We ran DFT-HSE06 on CuPbTlSiO₄ in P2₁/c (temperature: 300) and found that its phonon thermal conductivity in the direction of highest conductivity at 300 K from HSE06 Boltzmann transport calculations is 0.71 W/(m K), its orientation-averaged phonon thermal conductivity at 300 K excluding phonon-isotope scattering (BTE with the HSE06 hybrid functional) is 0.50 W/(m K), its four-phonon scattering fraction for heat-carrying phonons at 300 K (BTE, HSE06) is 28.2 %, its cutoff MFP giving half of the total lattice thermal conductivity at 300 K by the BTE with the HSE06 hybrid functional is 8.2 nm, its aa component of the lattice thermal conductivity tensor at 300 K (phonon Boltzmann equation, DFT-HSE06) is 0.57 W/(m K) and its κ_ph,b (300 K, HSE06 BTE) is 0.49 W/(m K).
We ran r2SCAN, from the optical spectrum on Y₃SrTe₄ in I4/mmm and found that its plasma frequency of the conduction electrons is 4.37 eV.
We ran derived from AMSET without the carriers' screening of phonons (r2SCAN's bands fitted to HSE06's, with spin-orbit coupling), and from the phonons' Boltzmann equation (r2SCAN) on UPbK₂O₆ in Fm-3m (temperature: 300) and found that its ZT_max (n-type, T = 900 K, κ_ph scaled from 300 K) is 0.15.
When the (01-15) face of MoNb₄Ti₂Hf in R3m is calculated with DFT-r2SCAN, the surface energy is 2.27 J/m^2.
We ran DFT-r2SCAN on Mo₂VTa in Fm-3m and found that its total magnetic moment per atom is 0.00 Bohr magnetons per atom.
When ordered Mg₀.₂Cd₀.₈Cu in P4/m is calculated with DFT-r2SCAN, the intermediate principal plasma energy normalized to the largest is 1, the solar absorptance of a flat surface is 21 %, the T_vis (daylight, 10 nm thick film) is 40 %, the localized surface plasmon resonance quality factor −ε_1/ε_2 at 633 nm is 1.66, the R(633 nm) is 72 % and the reflectance contrast between polarisations at 633 nm is 15 points.
We ran r2SCAN+rVV10 on InIr₂Ta₂Sb in P-4m2 (temperature: 300) and found that its r2SCAN Boltzmann-transport lattice thermal conductivity κ_l along the best-conducting direction at 300 K is 17.05 W/(m K), its Tr(κ_L)/3 of the isotopically pure material at 300 K (BTE, r2SCAN functional) is 16.86 W/(m K), its fractional four-phonon contribution to the inverse lifetime of heat-carrying phonons at 300 K from Boltzmann transport theory at the r2SCAN level is 4.2 %, its mean free path above which phonons carry half of the heat at 300 K (Boltzmann transport, r²SCAN) is 61.7 nm, its a-axis lattice thermal conductivity at 300 K (r2SCAN, phonon BTE) is 17.05 W/(m K) and its κ_L along b at 300 K (r2SCAN, phonon BTE) is 17.05 W/(m K).
We ran DFT-r2SCAN on Zr3C2Br2 in P-3m1 and found that its width of the photon-energy range with indefinite permittivity is 0.00 eV, its chroma C* is 12, its lightness index L* is 52, its a* (redness/greenness) is 9, its CIELAB b* is -8 and its plasma energy (minimum over polarisation directions) is 0.08 eV.
When Zn4SiO6 in P21 is calculated with DFT-r2SCAN (remark: without LO-TO splitting), the highest phonon wavenumber at q = 0 (without LO–TO splitting) is 946 cm^-1.
We ran DFT-r2SCAN on CrAl₂O₆ in P4₂/mnm (no spin) and found that its atomic volume is 9.0 Å³/atom.
We ran DFT-PBEsol on Sc17CO6N10 in C2/m and found that its atomic volume is 11.1 Å³/atom.
When ordered Hf₀.₅Ti₀.₅O₂ in P2₁/c is calculated with DFT-r2SCAN, the shear modulus is 98 GPa and the modulus of elasticity is 253 GPa.
We ran the Boltzmann equation for a metal (on r2SCAN's electron-phonon coupling, with PBEsol's spin-orbit correction) on AuPd₆Sb in Fm-3m (spin-orbit: if heavy) and found that its ρ_ph(300 K) from r2SCAN with any SOC correction is 25.09 micro-ohm cm, its r2SCAN electron-phonon resistivity at 300 K in the lowest-resistivity direction, including any SOC correction is 25.09 micro-ohm cm, its r2SCAN electrical resistivity anisotropy ratio (max/min, including any SOC correction) is 1.00, its electron mean free path λ at 300 K (r2SCAN, with any SOC correction) is 13.5 nm, its electron Drude lifetime τ_D at T = 300 K from r2SCAN, with spin–orbit correction if any is 25.8 fs and its line resistivity at 8 nm linewidth and 300 K (square cross-section, r2SCAN with any spin-orbit coupling correction) is 54.8 micro-ohm cm.
We ran DFT-r2SCAN on Ni₄NaO₅ in P-1 and found that its atomic volume is 9.2 Å³/atom.
When ZnNiB₂O₆ in R-3 is calculated with r2SCAN+U, the total magnetic moment per atom is 0.00 Bohr magnetons per atom.
When Ba2LaAgTi4O12 in Amm2 is calculated with r2SCANh, the clamped-ion dielectric permittivity ε(∞) is 5.41, the lowest Γ-point optical vibrational wavenumber is -35 cm^-1 and the highest Γ-point phonon frequency including LO–TO splitting is 834 cm^-1.
We ran r2SCAN+rVV10 on the (10-11) face of Cu₃LiK₆Si₂As₆ in R32 and found that its surface energy is 0.50 J/m^2.
When cyanospinel K₂ZnC₄N₄ is calculated with DFT-r2SCAN, the formation energy per atom is -0.20 eV/atom. Measurements on it find a formation enthalpy of -100 kJ/mol (298 K).
We ran r2SCAN+rVV10 on In₃MgAsSe₄ in R3m and found that its atomic volume is 30.2 Å³/atom.
When Nb₄ScC₄N in P4/nmm is calculated with DFT-r2SCAN, the relative width of the superconducting gap distribution on the Fermi surface in r2SCAN, with any spin-orbit coupling correction is 49 %, the clean-limit London penetration depth (r2SCAN, with any spin-orbit correction) is 48 nm, the clean-limit coherence length (r2SCAN, with any SOC correction) is 48 nm, the λ⟨ω²⟩ (r2SCAN, with any SOC correction) is 1142 meV² and the r2SCAN logarithmically averaged phonon energy ħω_log, with the spin-orbit coupling correction if any is 24.9 meV.
We ran DFT-r2SCAN on MgNiO2 in R-3m and found that its calculated band gap E_g is 2.90 eV.
When V₅K₃O₁₄ in P31m is calculated with DFT-r2SCAN, the total magnetic moment per atom is 0.00 Bohr magnetons per atom.
We ran r2SCAN+D4 on W₂NbB₃ in Cmcm and found that its formation energy per atom is -0.58 eV/atom.
We ran Boltzmann equation in PET-MAD, on a structure that the potential relaxed and DFT didn't on Be₅PoTe₄ in I-4 (temperature: 300) and found that its mean lattice thermal conductivity κ_L at 300 K (BTE, machine learning potential) is 33.28 W/(m K), its highest principal lattice thermal conductivity at 300 K from the Peierls–Boltzmann equation with a machine-learned force field is 33.64 W/(m K), its LTC in the most thermally resistive direction at 300 K from the phonon Boltzmann equation with MLIP force constants is 32.57 W/(m K), its MLIP-based Boltzmann-transport lattice thermal conductivity anisotropy (highest/lowest direction) at 300 K is 1.03, its isotopically pure mean κ_L at 300 K (MLIP, BTE) is 42.28 W/(m K) and its phonon ⟨Γ/ω⟩ at 300 K (MLIP, BTE) is 0.37 %.
When Ti₃Mg₂O₈ in P-1 (no spin) is calculated with PBE0, the calculated minimum direct band gap is 5.53 eV and the mass density is 3.82 g/cm3.
We ran r2SCAN+U on trirutile Ta₂CoO₆ and found that its calculated band gap E_g is 3.14 eV. Measurements on it find a band gap of 3.22 eV (trirutile, powder, UV-Vis diffuse reflectance).
When Cu₃AgO₂ in Cmce is calculated with r2SCAN+U, the bulk modulus B_0 is 94 GPa.
We ran DFT-r2SCAN on the (21-30) face of PdBa in P6₃/mmc and found that its WF is 2.23 eV.
When CsRbCd2Br6 in R32 (temperature: 600, bands: hse06, doping: 21) is calculated with Boltzmann transport at a constant relaxation time (r2SCAN's bands fitted to HSE06's, with spin-orbit coupling), the p-type power factor maximised over carrier concentration at 600 K for a 10 fs scattering time is 36.2 μW/(cm K²), the maximum p-type power factor along the best axis at 600 K (τ = 10 fs) is 49.7 μW/(cm K²) and the p-type power factor anisotropy at 600 K (best-axis peak over worst-axis value at the same doping) is 1.7.
When Bi₄As₄O₁₁S in P1 is calculated with r2SCAN+D4, the total magnetic moment per atom is 0.00 Bohr magnetons per atom.
We ran DFT-r2SCAN on Y2Ti2O7 in P21 and found that its atomic volume is 11.7 Å³/atom. In experiments on Y2Ti2O7 (Fd-3m), the volume is 11.70 Å³/atom (293 K, diffraction).
When In₂Ti₆N in I4/mmm is calculated with DFT-r2SCAN, the transport spin polarisation P_t (negative for minority spin) is -20 %, the min. plasma freq. over all directions is 2.13 eV, the ω_p (maximum over directions) is 2.17 eV, the product of bulk resistivity and electron mean free path is 26.9 10⁻¹⁶ Ω m², the resistivity times electron mean free path along the axis where the product is smallest is 25.8 10⁻¹⁶ Ω m² and the resistivity × electron MFP, worst axis is 29.5 10⁻¹⁶ Ω m².